First-principles data

Formula; Symmetry; Functional; Calculated band gap Eg [eV]; lab value
cubic TaGa; P2₁3; r²SCAN; 0.00; -
monoclinic Na₂Zn₂S₃; P2₁/c; HSE; 3.29; Na2Zn2S3 (C2/c): band gap 3.6 eV (powder, diffuse reflectance)
tetragonal Ag₂ZnSiTe₄; I-4; an optimally tuned hybrid with spin-orbit coupling; 1.56; -
rhombohedral BaSn₃O₄; R-3m; HSE; 1.66; -
rhombohedral Ca₈Pt₇GeF₄₈; R-3; r2SCAN0; 6.29; -
orthorhombic Ge₄Se₉; Pca2₁; HSE06+D3; 2.22; -
rhombohedral Ba₁₆NiGe₁₆Si₁₅; R3; HSE; 0.00; -
orthorhombic La₃AlTe₆; Cmc2₁; HSE; 1.82; -
KVO3; Pbcm; HSE; 4.62; band gap 3.1 eV (powder, 295 K, diffuse reflectance)
TlV3O8; P21/m; HSE; 3.35; -
monoclinic La₂₄BiTi₇O₄₈; Cm; HSE; 0.00; -
Sn3S4; C2/m; HSE; 0.74; -